At the r2SCAN+rVV10 level, Y2LaP3 (C2/m) shows an energy of formation of -1.84 eV per atom.

At the r2SCAN meta-GGA level, GaBa2O3 (P2_1) shows an energy of formation of -2.49 eV per atom.

According to r2SCAN meta-GGA, CrGe2O6 (Fdd2) has an energy of formation of -1.92 eV per atom.

According to r2SCAN+rVV10, Ta2VBi (I4/mcm) has an energy of formation of 0.23 eV per atom.

According to r2SCAN meta-GGA, EuCs2O2 (P-1) has an energy of formation of -1.93 eV per atom.

According to r2SCAN meta-GGA, AlTiN (P3m1) has an energy of formation of -1.25 eV per atom.

At the DFT (PBEsol) level, Mn4YLu (I-4m2) shows an energy of formation of 0.09 eV per atom.

According to r2SCAN meta-GGA, BiCrVTi5 (Pmm2) has an energy of formation of -0.01 eV per atom.

According to r2SCAN meta-GGA, GaAuSiF6 (P-1) has an energy of formation of -2.59 eV per atom.

According to r2SCAN+U, WO3 (Fd-3m) has an energy of formation of -2.15 eV per atom. In the lab, WO3 (P21/c) shows a formation enthalpy of -842.9 kJ/mol.

At the r2SCAN+U level, VTiZrO6 (P2_1/c) shows an energy of formation of -3.19 eV per atom.

According to r2SCAN+rVV10, MoNb2Te4 (P6_1) has an energy of formation of -0.43 eV per atom.

According to r2SCAN+rVV10, CrSrSb (P4/nmm) has an energy of formation of -0.69 eV per atom.

At the r2SCAN+U+rVV10 level, ScFeSb2O6 (Pc) shows an energy of formation of -2.13 eV per atom.

At the r2SCAN+U level, In2FeMnO6 (P-6m2) shows an energy of formation of -1.89 eV per atom.

At the r2SCAN+U+rVV10 level, Fe2Bi2O5 (P-3) shows an energy of formation of -1.39 eV per atom.

At the r2SCAN meta-GGA level, NiGe2 (Cmce) (spin polarization neglected) shows an energy of formation of -0.09 eV per atom.

At the r2SCAN+rVV10 level, Cu3SF (P31c) shows an energy of formation of -0.62 eV per atom.

According to r2SCAN meta-GGA, Zn2CoSi (P1) has an energy of formation of -0.19 eV per atom.

At the r2SCAN+rVV10 level, IrCr2Se5 (C2/m) shows an energy of formation of -0.61 eV per atom.

At the r2SCANh level, Fe3O4 (Pmma) shows an energy of formation of -1.73 eV per atom. In experiments on Fe3O4 (magnetite, Fd-3m), the formation enthalpy is -1118.4 kJ/mol (298.15 K).

At the r2SCAN meta-GGA level, Tc2HfO6 (C2/m) shows an energy of formation of -2.33 eV per atom.

At the r2SCAN meta-GGA level, Ti2AlN3 (R3m) shows an energy of formation of -1.70 eV per atom.

At the r2SCAN meta-GGA level, ScLa2N3 (P1) shows an energy of formation of -1.67 eV per atom.